Simulation summary

DFT-PBE run on C15 LaNi2 [Fd-3m, #227], -4.5% biaxial strain in the (001) plane, other dimensions held finished: avg. NN distance rNN = 2.638 angstrom, shortest center-to-vertex distance in the Ni coordination polyhedron = 2.490 angstrom, longest Ni bond length in the first coordination shell = 2.550 angstrom
DFT (LDA) run on Ni [Fm-3m] finished: magnetization M = 0.6 μ_B/atom [experiment: saturation moment per atom 0.604 μB (fcc)]
DFT (LDA) run on Ge1 Sn2 Te3 [P-3m1, #164], +2.4% uniaxial strain along [1-100], other dimensions held finished: strain energy = 3.663 meV per atom, uniaxial normal stress (compression negative) = 1.856 GPa
GFN1-xTB (tight binding) run on Ti5NbN6 [C2/m], +3% biaxial strain in the (001) plane finished: strain energy = 19.82 meV per atom, average of the two in-plane principal stresses (tension taken as positive) = 11.30 GPa
BLYP run on wurtzite BP finished: atomic volume = 12 Å³ per atom [experiment: BP (F-43m): volume 11.68 Å³/atom (diffraction)]
SevenNet-l3i5 (machine-learned potential) run on Hf2TiZrO8 [P2/m] finished: atomic volume = 12 Å³ per atom
DFT-r2SCAN run on tungsten vanadium nitride W4VN5 [I4/m, #87], at 3 GPa finished: atomic volume = 10 Å³ per atom
DFT-PBEsol run on L10 CoPt, at 6 GPa finished: N(E) within ~0.2 eV of EF = 1.080 states/eV per atom, avg. Fermi velocity vF = 3.973 10⁵ m/s, electron spin polarization in an energy window around EF = -59.36 %, largest local spin magnetic moment μ_spin = 1.787 μB, direction-averaged ωp = 7.196 eV, intraband plasma frequency ωp (E ∥ ab) = 7.415 eV [experiment: CoPt (P4/mmm): ordered moment 1.7 μB (for Co, on a powder)]